Calculations on ordered NbS0.25Se1.75 [P3m1, No. 156] with PBE+D3(BJ) (remark: doubtful) yield a mean density of states in a window of roughly ±0.4 eV centred on E_F of 0.695 states/eV per atom.
Calculations on Ti4MoN5 [R-3m] (+2% biaxial strain in the (0001) plane, other dimensions held) with PET-OMat-S (machine-learned potential) yield a ΔE vs. the undeformed cell of 14.31 meV per atom and a mean in-plane normal stress in the tension-positive convention of 11.26 GPa.
With PBE0@PBE, we obtain for sodium iodide (NaI) [Fm-3m, No. 225] a calculated smallest direct gap of 5.402 eV. In experiments on it, the optical gap is 5.6 eV (lowest absorption peak).
Calculations on Cd3Zn3S5Se [Cm, No. 8] ((001) plane strained biaxially by -0.5%) with PBEsol yield an orientationally averaged effective hole mass (harmonic average) of 0.327 m₀, a ΔE vs. the undeformed cell of 0.438 meV per atom and a mean in-plane normal stress in the tension-positive convention of -0.525 GPa.
With rev-vdW-DF2, we obtain for SnReTe4 [P-6m2, No. 187] (at a pressure of 4 GPa) a cell length a of 3.532 Å, a lattice constant c of 14.05 Å, a theoretical density of 8.921 g/cm3, an average nearest-neighbor distance of 2.904 Å and an average distance from the Sn site to its 6 nearest neighbors of 3.110 Å.
Calculations on a two-dimensional crystal of bismuth selenide (Bi2Se3) with r²SCAN yield an average two-dimensional elastic modulus E_2D of 65.73 N/m.
Calculations on BaPbF2Cl2 [R-3m, No. 166] with PBEsol (remark: doubtful) yield an orientationally averaged effective hole mass (harmonic average) of 3.140 m₀.
Calculations on CuCo4Ni3 [P-4m2, No. 115] with WC yield a total magnetic moment per atom of 1.02 Bohr magnetons per atom.
With rev-vdW-DF2, we obtain for In3B3N5P [P-6m2, No. 187] a theoretical density of 4.586 g/cm3, an average nearest-neighbor distance of 1.915 Å, a cell length a of 3.228 Å, a lattice constant c of 19.18 Å and an average distance from the In site to its 3 nearest neighbors of 1.966 Å.
With CHGNet 0.3.0 (machine-learned potential), we obtain for LiVO2 [P4/mmm, No. 123] (remark: not the ground state) a bulk modulus B_0 of 142 GPa.
Calculations on KInS2 [R-3m, No. 166] (under biaxial strain of +1.5% in the (0001) plane, other dimensions fixed) with PBE yield an orientationally averaged effective hole mass (harmonic average) of 0.707 m₀.
Calculations on MoSTe [P-3m1, No. 164] ((0001) plane strained biaxially by -0.8%) with SevenNet-l3i5+D3(BJ) (machine-learned potential) yield an average volume per atom of 20.7 Å3/atom.
With WC, we obtain for CoCu [P-6m2] (+2% uniaxial strain along [11-20], other dimensions held) a total magnetic moment per atom of 0.77 Bohr magnetons per atom.
With PBE, we obtain for K4PCl [P-6m2, No. 187] (remark: without LO-TO splitting) a highest phonon wavenumber at q = 0 (without LO–TO splitting) of 187 cm^-1.
Calculations on MoGeC2 [P3m1, No. 156] (uniaxial ε_[0001] = +4.5%, ε_⊥ = 0) with r²SCAN yield a mean density of states in a window of roughly ±0.2 eV centred on E_F of 0.436 states/eV per atom.
Calculations on GeZrO3 [Amm2, No. 38] with LDA yield an enthalpy of formation of -2.64 eV/atom.
Calculations on Fe3PdN [Pm-3m, No. 221] with LAK yield a total magnetic moment per atom of 1.79 Bohr magnetons per atom.
Calculations on WMoSe2Te2 [P-6m2] with optB88-vdW yield a bulk modulus B_0 of 43 GPa.
With r²SCAN+rVV10, we obtain for Si5Ge3Sn2 [R3m] (-0.75% biaxial strain in the (0001) plane) a mean density of states in a window of roughly ±0.2 eV centred on E_F of 0.055 states/eV per atom.
With BLYP, we obtain for Ga4NPAs2 [I-4] an average volume per atom of 20.8 Å3/atom.
Calculations on ordered Al0.75In0.25P [Amm2, No. 38] (uniaxial ε_[100] = +2.25%, ε_⊥ = 0) with r²SCAN+rVV10 yield a calculated smallest direct gap of 1.851 eV.
Calculations on Ga2AlBAs4 [R3m, No. 160] with LDA yield an average volume per atom of 20.0 Å3/atom.
Calculations on full-Heusler MnNi2Sn with PBE yield an enthalpy of formation of -0.18 eV/atom. Experiment gives MnNi2Sn (Fm-3m) a formation enthalpy of -118.8 kJ/mol (298 K, direct reaction calorimetry).
With PBEsol, we obtain for In2AlN3 [Immm] (on the lattice of Sc2AlN3) a Debye temperature (elastic) of 674.0 K.